Computed values

DFT-LDA predicts that Ca2In2S5 (space group P-3m1) (-1.6% biaxial strain in the (0001) plane) has a volume per atom of 23.4 Å3/atom.
r2SCAN meta-GGA gives Al2C2Nb3Zr (space group P3m1, no. 156) an ab-plane electron-phonon resistivity at 300 K of 23.44 μΩ cm, a 300 K lattice-scattering resistivity along c of 84.93 μΩ cm, an electron-phonon interaction constant lambda of 0.389 and an electronic MFP λe (T = 300 K) of 6.226 nm.
BLYP predicts that CuInSn2 (space group P4/mmm, no. 123) has a density of states within about 0.2 eV of the Fermi energy of 0.480 states/eV per atom and a Fermi velocity averaged over the Fermi surface of 9.440 10⁵ m/s.
r2SCAN meta-GGA predicts that BeZn4Se3Te2 (space group Imm2) has a unit-cell parameter a of 4.065 Å, a b-axis length of 4.075 Å, a c lattice constant of 28.75 Å, a crystallographic density Dx of 5.318 g cm⁻³, a ⟨dNN⟩ of 2.467 Å and a d_min(Zn–first shell) of 2.464 Å.
DFT (PBEsol) gives CuMgRuSc (space group F-43m, no. 216) a theoretical band gap of 0.00 eV.
optB86b-vdW gives InO2P (space group R-3m, no. 166) a density of states within about 0.2 eV of the Fermi energy of 0.185 states/eV per atom and a Fermi velocity averaged over the Fermi surface of 8.808 10⁵ m/s.
r²SCAN+rVV10 gives La2Mn2O3S2 (space group I4/mmm, no. 139) (remark: not the ground state) a maximum local spin moment of 4.190 μB.
DFT-LDA gives wurtzite zinc monosulfide a volume per atom of 19.0 Å3/atom. Experimentally, it has a volume of 19.81 Å³/atom (diffraction).
r²SCAN+SOC predicts that SiSnZn5 (space group P4/mmm, no. 123) (lattice fixed to that of Pd5SnSi) has a density of states within about 0.2 eV of the Fermi energy of 0.308 states/eV per atom.
r²SCAN+rVV10 gives HfPtS5SeSn (space group P1, no. 1) a mean bond length at the Se site for 3-fold coordination of 2.638 Å.
DFT-LDA predicts that ZrTaHf2 (space group Fm-3m) has a formation enthalpy of 0.14 eV atom⁻¹.
LAK gives γ′-Co3Ti ((110) plane strained biaxially by -2.4%) (remark: doubtful) a density of states within about 0.2 eV of the Fermi energy of 0.697 states/eV per atom, a Fermi velocity averaged over the Fermi surface of 3.001 10⁵ m/s, a spin polarization near the Fermi level of -91.18 % and a maximum local spin moment of 1.444 μB.
r2SCAN meta-GGA predicts that barium aluminum niobate (Ba2AlNbO6) (space group Fm-3m, no. 225) (remark: doubtful) has an electron band mass of 1.08 m_0.
r2SCAN meta-GGA gives nickel digermanide (NiGe2) (space group I4/mcm, no. 140) a ρ0 × λ (∥ c) of 11.49 10⁻¹⁶ Ω m².
vdW-DF3-opt2 predicts that VNb5N3 (space group Cm) has a volume per atom of 12.9 Å3/atom.
HISS predicts that Hf2ZrIn3 (space group Cmmm) has a density of states within about 0.2 eV of the Fermi energy of 0.452 states/eV per atom.
DFT (PBEsol) gives AgBr4CoCu (space group I-4, no. 82) (-1.5% [110] uniaxial strain) a magnetic moment of 0.43 μB per atom.
rVV10 gives MoSe2Te2V (space group P3m1, no. 156) a bulk elastic modulus of 42 GPa.
SevenNet-l3i5 (machine-learned potential) predicts that InOSr3 (space group Pm-3m, no. 221) ((001) plane strained biaxially by +2%) has a volume per atom of 29.5 Å3/atom.
GAM gives BCHf2 (space group P4/nmm, no. 129) a volume per atom of 12.8 Å3/atom.
HSE06 hybrid DFT predicts that TiIrRhPt (space group Pmmm) (-1.5% uniaxial strain along [100]) has a lowest optical phonon frequency at Γ (imaginary shown as negative) of 124.1 cm⁻¹.
DD-r²SCANH predicts that CsZnSbBr4Cl2 (space group C2) has a theoretical band gap of 4.99 eV.
DFT (PBEsol) predicts that CdCo2P2 (space group I4/mmm, no. 139) (remark: without LO-TO splitting) has a highest optical phonon frequency at Γ of 480 cm⁻¹.
MACE-MPA-0 (machine-learned potential) gives Cl3H4NSn (space group R3, no. 146) a lowest optical phonon frequency at Γ (imaginary shown as negative) of 56.14 cm⁻¹.
PBEsol+DMFT predicts that PdS4Sn (space group C2/m, no. 12) has a maximum long-time d-shell magnetic moment in the paramagnetic phase of 0.023 μB and a largest instantaneous d-shell magnetic moment of 0.993 μB.
r2SCAN meta-GGA gives AlCuNbRu (space group F-43m, no. 216) a formation enthalpy of -0.35 eV atom⁻¹.
OFR2 gives Al2GaZr (space group I4/mmm, no. 139) a volume per atom of 17.2 Å3/atom.
AM05 predicts that CuAl2-type NiTa2 (space group I4/mcm, no. 140) has a volume per atom of 15.2 Å3/atom. In experiments on it, the volume is 15.55 Å³/atom (diffraction).
DFT (PBEsol) predicts that Ag2BaS4Sn (space group I222, no. 23) (uniaxially strained by -3.6% along [010], zero transverse strain) has a theoretical minimum direct band gap of 0.566 eV.
r²SCAN+SOC gives BiFe2O8Sb (space group Immm, no. 71) a maximum local spin moment of 4.120 μB and a largest single-atom μ_orb (magnitude) of 0.014 μB.
rev-vdW-DF2 gives CaLi2Pt (space group P4/mmm, no. 123) a density of states within about 0.2 eV of the Fermi energy of 0.325 states/eV per atom.
HSE06 hybrid DFT predicts that Mo3Ti5 (space group Cmmm, no. 65) has a formation enthalpy of 0.00 eV atom⁻¹.